Computed values

formula  symmetry  case  measured  theory  remark  result
monoclinic ZrPtS<sub>4</sub>  P2/m, no. 10  biaxial ε<sub>∥</sub> = -0.8%, (100) plane  -  DFT (PBEsol)  -  calculated smallest direct gap 0.721 eV
cubic Cu<sub>4</sub>OS  P-43m, no. 215  +2% strain along [111], no Poisson relaxation  -  PBE+D3(BJ)  -  calculated smallest direct gap 1.043 eV
rhombohedral Mg<sub>6</sub>ZnO<sub>7</sub>  R-3m, no. 166  (0001) in-plane biaxial strain of +2.4%, no out-of-plane cell relaxation  -  DFT (PBE)  -  reciprocal of the direction-averaged inverse hole effective mass 3.645 m_0; energy relative to the unstrained structure 12.43 meV per atom; average in-plane stress (tensile positive) 8.502 GPa
trigonal Li<sub>2</sub>ScAlO<sub>4</sub>  P-3m1, no. 164  -  -  DFT (r2SCAN)  -  reciprocal of the direction-averaged inverse hole effective mass 1.109 m_0
trigonal LaScO<sub>3</sub>  P3m1, no. 156  -  LaScO3 (Pnma): band gap 6.0 eV (onset of optical conductivity)  hybrid DFT (HSE06)  -  calculated smallest direct gap 5.443 eV
trigonal MgAl<sub>2</sub>CGe  P3m1, no. 156  -2.4% uniaxial deformation along [0001]  -  DFT (r2SCAN)  -  V/N 15.1 A^3/atom
tetragonal CaSn<sub>2</sub>ZnSe<sub>4</sub>  P4mm, no. 99  under 4 GPa  -  SCAN  -  DOS within ~0.2 eV of E<sub>F</sub> 0.188 states/eV per atom
PbInNH<sub>2</sub>  P-6m2  on the lattice of CaInNH2  -  WC  doubtful  DOS within ~0.2 eV of E<sub>F</sub> 0.106 states/eV per atom
NaMnCl4  Cmmm  -  -  PW91  -  DOS within ~0.2 eV of E<sub>F</sub> 0.243 states/eV per atom; spin polarization near the Fermi level 100 %; largest local magnetic moment (spin contribution) 3.653 μB
monoclinic ordered Ta<sub>0.25</sub>Nb<sub>0.75</sub>P  Pm, no. 6  -  -  DFT (r2SCAN)  -  DOS within ~0.2 eV of E<sub>F</sub> 0.630 states/eV per atom
trigonal ordered W<sub>0.5</sub>Mo<sub>0.5</sub>S<sub>1.5</sub>Te<sub>0.5</sub>  P3m1, no. 156  biaxial ε<sub>∥</sub> = +1%, (0001) plane  -  PET-OMat-S+D3(BJ) (machine-learned potential)  -  energy relative to the unstrained structure 2.685 meV per atom; average in-plane stress (tensile positive) 2.272 GPa
Ge2NbZrO6  P4/mmm  -  -  SevenNet-0 (machine-learned potential)  -  wavenumber of the lowest-lying optical phonon at the Brillouin zone centre (negative if imaginary) -340.6 cm-1